formula	space group	case	method	computed lowest direct band-gap energy E$_{dir}$ [eV]	experiment
Sc$_{2}$LuAlO$_{6}$	P$\bar{6}$m2, no. 187	-	HSE06 hybrid DFT	5.269	-
BaSrZr$_{2}$O$_{6}$	Cmmm, no. 65	-	HSE06@PBE	5.287	-
CsAlSeTe	Fmmm, no. 69	-	HSE06@PBE	3.005	-
boron nitride (BN)	Fmm2, no. 42	-0.75% isotropic strain within the (010) plane	GW (G₀W₀@PBE)	6.297	BN (hexagonal (layered), P63/mmc): smallest direct gap = 6.42 eV (film, 300 K, photocurrent excitation spectroscopy)
low cristobalite (silicon dioxide)	-	at a pressure of 6 GPa	HSE06+D4	7.795	SiO2 (P42/mnm) at ambient pressure: optical gap = 8.75 eV (single crystal, 290 K, optical absorption threshold)
In2GeSiO7	Cm	-0.8% biaxial strain in the (100) plane	HSE06@PBE	4.316	-
magnesium sulphide (MgS)	P6$_{3}$mc, no. 186	(0001) biaxial strain, ε$_{∥}$ = +3%, ε$_{⊥}$ = 0	HSE06@PBE	4.070	-
o-hafnia	Pca2$_{1}$, no. 29	-2% axial strain in the [100] direction	HSE06@PBE	6.561	unstrained HfO2 (phase not stated): smallest direct gap = 5.9 eV
Ga$_{2}$AlPAs$_{2}$	P3m1, no. 156	(11$\bar{2}$0) biaxial strain, ε$_{∥}$ = +1.5%, ε$_{⊥}$ = 0	GW (G₀W₀@PBE)	1.282	-
TiSiC$_{2}$	P3m1, no. 156	-	GW (G₀W₀@PBE)	1.682	-
portlandite CaH$_{2}$O$_{2}$	-	-	PBE0	6.757	-
Li$_{2}$GaAlO$_{4}$	C2/m, no. 12	+1.5% isotropic strain within the (010) plane	DFT (PBEsol)	4.825	-
InYAl2N4	Pm	-	GW (G₀W₀@PBE)	2.558	-
PbGeO$_{2}$	Cm, no. 8	-	HSEsol	2.391	-
Cd2SnS3	P-3m1	-	r2SCAN meta-GGA	1.238	-
CuPt-ordered Ga$_{2}$PAs	-	-	HSE06@PBE	1.463	GaP0.5As0.5 (alloy, F-43m): smallest direct gap = 2.04 eV (polycrystal, 1e+17 carriers per cm³, 300 K, electroreflectance)
HfZr$_{2}$TiO$_{8}$	P$\bar{4}$m2, no. 115	-	optB88-vdW	2.361	-
Sc$_{2}$O$_{2}$Se	I4/mmm, no. 139	at a pressure of 15 GPa	GW (G₀W₀@PBE)	3.604	-
GeSi$_{5}$N$_{8}$	I$\bar{4}$, no. 82	-	GFN1-xTB (tight binding)	3.897	-
copper(I) oxide (Cu$_{2}$O)	Pn$\bar{3}$m, no. 224	-	GW (G₀W₀@PBE)	1.219	band gap = 2.2 eV (0 K)
NiAs-type barium monoxide	-	-0.5% isotropic strain within the (0001) plane	DFT-LDA	2.436	unstrained BaO (NaCl type, Fm-3m): smallest direct gap = 3.98 eV (single crystal, 2 K, direct gap at X point)
ScGaZnO$_{4}$	R3m, no. 160	-	GW (G₀W₀@PBE)	4.245	-
zirconium orthosilicate (ZrSiO$_{4}$)	I$\bar{4}$m2, no. 119	constrained to the ZrTiO$_{4}$ lattice	GW (G₀W₀@PBE)	5.190	-
Ba$_{2}$S$_{3}$	I4$_{1}$md, no. 109	+1.5% axial strain in the [001] direction	HSE06@PBE	2.555	-